Computed values

Calculations on Ti3CN2 in P-3m1 with DFT (LDA) yield a wavenumber of the lowest-lying optical phonon at the Brillouin zone centre (negative if imaginary) of 192.6 cm⁻¹.

Calculations on ScCuS2 in P3m1 (pressurized to 3 GPa) with DFT-PBE yield a wavenumber of the lowest-lying optical phonon at the Brillouin zone centre (negative if imaginary) of 105.6 cm⁻¹, a direction-averaged optical dielectric constant of 10.62 and a n∞ (orientational average) of 3.259.

Calculations on lanthanum trifluoride in Pnma (-0.5% [100] uniaxial strain) with DFT-PBE yield a strain energy of 0.093 meV/atom and a uniaxial stress (tension positive) of -0.460 GPa.

Calculations on ordered Cd0.8Hg0.2S in Imm2 (+3% equibiaxial strain in (001)) with DFT-PBEsol yield a longest S–neighbour distance in the first coordination sphere of 2.557 angstrom and a lattice strain perpendicular to the (001) planes of -4.624 %.

Calculations on PbHfO3 in Pm-3m (on the lattice of PbRuO3) with HSEsol yield a calculated minimum direct energy gap of 3.350 eV. Measurements on unstrained PbHfO3 (perovskite, Pbam) find a band gap of 3.4 eV (optical measurement).

With DFT-PBE, we obtain for erbium orthovanadate in I-4m2 a spin polarization P close to the Fermi level of -97.05 % and a largest atomic spin magnetic moment of 2.875 μ_B.

With HSE03, we obtain for MnTe in P63/mmc (-1.5% biaxial strain in the (0001) plane) a magnetic moment of 0.00 μ_B/atom.

With DFT-PBE, we obtain for YCuOS in Pmm2 a mean atomic volume of 17.4 Å3/atom.

Calculations on hexagonal La2O3 in P-3m1 (+3% biaxial strain in the (0001) plane) with DFT-PBEsol yield an a of 4.022 angstrom, a c lattice constant of 5.797 angstrom, a ρ of 6.663 g/cm³, a mean NN distance of 2.439 angstrom, a min. La–1NN distance of 2.370 angstrom and a longest La–neighbour distance in the first coordination sphere of 2.717 angstrom. When unstrained La2O3 (P-3m1) is measured, a = 3.938, c = 6.136 Å (298 K) and the density is 6.51 g/cm³ (approximate).

Calculations on NaBrF in I4/mmm with DFT (LDA) yield an average electron effective mass of 0.60 mₑ.

With rev-vdW-DF2, we obtain for GeMoCSn in R3m a formation energy from the elements of 0.55 eV/atom.

Calculations on a free-standing 2D crystal of AlInSeTe2 with hybrid DFT (HSE06) (remark: doubtful: this k-mesh is coarse for a metal) yield a vacuum work function of 5.62 eV.

With DFT-PBEsol, we obtain for CaPbHf2O6 in P4/mmm (remark: doubtful) a harmonic mean of the directional hole effective masses of 1.814 mₑ.

With PBE+D3(BJ), we obtain for AgGaSeTe in R3m (lattice parameters set to InGaSeTe values) a density of states within about 0.2 eV of the Fermi energy of 0.809 states/eV per atom and an average band velocity magnitude at EF of 3.681 10⁵ m/s.

Calculations on NiAs-type PtSb in P63/mmc with DFT-PBEsol yield an a of 4.172 angstrom, a c lattice constant of 5.459 angstrom, a ρ of 12.79 g/cm³ and a mean NN distance of 2.749 angstrom. Experiment gives PtSb (P63/mmc) a = 4.138, c = 5.471 Å (NiAs type).

With MACE-MPA-0 (machine-learned potential), we obtain for CdNiO2 in P3m1 (remark: doubtful: it relaxed to a cell whose proportions differ from the given one's by over 8%) a mean atomic volume of 14.5 Å3/atom.